Simulation summary

crystal & symmetry & case & functional & remark & result & experiment \\
\hline
LaInS2 & R-3m & - & PBE & - & energy of formation -1.4 eV/atom & - \\
rhombohedral TlBiCl$_{6}$ & R$\bar{3}$ & - & vdW-DF3-opt2 & - & volume 27 Å³/atom & - \\
NV⁻ in strained 3C-SiC (3 back-site Sn atoms, ε = (−2, −2, −2)%, [¹³C] = 3.9%, [²⁹Si] = 0.5%) & - & - & r2SCAN with broken-symmetry determinants & - & zero-spin state above the triplet 0.19 eV & - \\
rhombohedral MgCu$_{4}$As$_{2}$ & R$\bar{3}$m & - & r²SCAN & - & energy of formation -0.1 eV/atom & - \\
tetragonal SnGe$_{2}$O$_{6}$ (101) surface & P4$_{2}$/mnm & - & r2SCAN+rVV10 & - & semilocal ionisation energy 8.10 eV; semilocal electron affinity 6.00 eV & - \\
hexagonal RaAuBi & P$\bar{6}$m2 & - & r²SCAN & - & volume 35 Å³/atom & - \\
rock-salt LaAs & Fm-3m & (100) surface & PBE & - & surface energy 0.6 J/m2 & - \\
GaN: the GaN(10−10) surface with 1 B and 2 O added, and 1 N removed, structure 12f1bf & - & - & r²SCAN & - & energy from the start -0.68 eV & - \\
TmNi2P2 & I4/mmm & - & r²SCAN & 4f moments left out & net moment 0.0 μB/atom & - \\
hcp Y (10$\bar{1}$2) surface & P6$_{3}$/mmc & - & PBE & - & surface energy 1.0 J/m2 & - \\
claudetite II (As$_{2}$O$_{3}$) & - & - & r²SCAN & - & energy of formation -1.3 eV/atom & formation enthalpy = -156.16 kcal/mol (claudetite, 298 K) \\
orthorhombic MoP$_{2}$ & Cmc2$_{1}$ & - & r²SCAN & - & volume 15 Å³/atom & - \\
orthorhombic Ca$_{2}$PdF$_{6}$ & Cmce & - & r2SCAN+rVV10 & - & energy of formation -3.3 eV/atom & - \\
Si: the Si(001) surface with 3 Si added, structure 74106b & - & - & our DFT code (PBEsol) & - & energy from the start -0.90 eV & - \\
T2-Mo$_{5}$SiB$_{2}$ & - & - & r²SCAN & - & density 8.74 g/cm³; energy above competing phases 3 meV/atom; cohesive energy 6.07 eV/atom; states at Fermi level 0.57 per eV per atom & density = 8.8 g/cm³ (T2, tetragonal D8) \\
Al$_{3}$InAsSb$_{3}$/AlGa$_{3}$Sb$_{4}$ (cation first, ε = +0% in AlGa$_{3}$Sb$_{4}$) & - & - & HSE06 with PBE spin-orbit shift and PBE potential alignment & positive if it keeps its carrier in the second material & valence band offset 0.293 eV; conduction band offset -0.172 eV & - \\
Cu$_{2}$O:Na ([Na] = 10^16 cm⁻³, growth temperature 600 °C, anion share 0.2) & - & - & our DFT code (r2SCAN) & - & acceptor level 0.145 eV; log10 of the compensating charge per cm³ 13.69 & - \\
tetragonal perovskite RbTaO$_{3}$ & P4mm & - & r²SCAN & - & energy of formation -2.8 eV/atom & - \\
orthorhombic Ra$_{2}$WO$_{5}$ & Pnma & - & r²SCAN & - & density 9.11 g/cm³; energy above competing phases -27 meV/atom; cohesive energy 6.00 eV/atom & - \\
ilmenite-type ZnSnO$_{3}$ & R$\bar{3}$ & - & r²SCAN & - & computed band gap 2.2 eV & optical gap = 3.7 eV (at an unstated temperature, by optical absorption) \\
Ca impurity in a 8 nm Al$_{1}$Ga$_{18}$In$_{17}$N$_{36}$ layer & - & - & HSE06 with charge correction, with the valence edge from PBE+U shifted to HSE06 & - & level above the valence edge 0.5373 eV & - \\
Hg2Zr5N4 & P-3m1 & - & r²SCAN & - & volume 15 Å³/atom & - \\
fourfold-coordinated vacancy adjacent to Ge in Y$_{2}$O$_{3}$ at Δμ(O) = −2 eV & - & - & VASP (PBEsol, Makov-Payne) & - & depth of the first electron 2.09 eV; optical depth of the first electron 3.65 eV; correlation energy U -0.838 eV & - \\
AlGa$_{3}$As$_{4}$ (1.5 µm, 1e15 cm⁻³ doping) & - & - & PBEsol & - & energy above the binaries 3.4 meV per atom & - \\
tetragonal Sr$_{2}$BeSi$_{2}$O$_{7}$ & P$\bar{4}$2$_{1}$m & - & r²SCAN & - & volume 13 Å³/atom & - \\
monoclinic BaBeS$_{2}$ & C2/c & - & r2SCAN+rVV10 & - & density 3.93 g/cm³; energy above competing phases 40 meV/atom; cohesive energy 4.87 eV/atom & - \\
BaCeN2 & P4/nmm & - & r²SCAN & - & volume 21 Å³/atom & - \\
ZrSi2-type HfSi$_{2}$ & - & - & PBE & - & volume 16 Å³/atom & volume = 16.23 Å³/atom (diffraction) \\
La2CuNbO6 & P21/c & - & the study of doping limits (r2SCAN, against HSE06's band edges) & - & n-type doping limit below the conduction-band bottom 2.27 eV & - \\
lithium-doped ZnO with a dopant concentration of 10^18 cm⁻³, annealed at 1000 °C after growth at 1300 °C, an anion share of 1 and a hydrogen partial pressure of 10^0 bar & - & - & VASP (PBEsol with hybrid band edges) & hydrogen from H2 or its compound with the anion, whichever gives it the lower chemical potential & acceptor level 0.400 eV & - \\
C: diamond with 1 S, 2 Si and 1 H added, and 3 C removed, in charge state −1, structure fa4e2e & - & - & our DFT code (PBEsol) & - & energy from the start 0.01 eV & - \\
tetragonal Sr$_{5}$Ge$_{3}$ (001) surface & I4/mcm & - & PBE & - & surface energy 0.6 J/m2 & - \\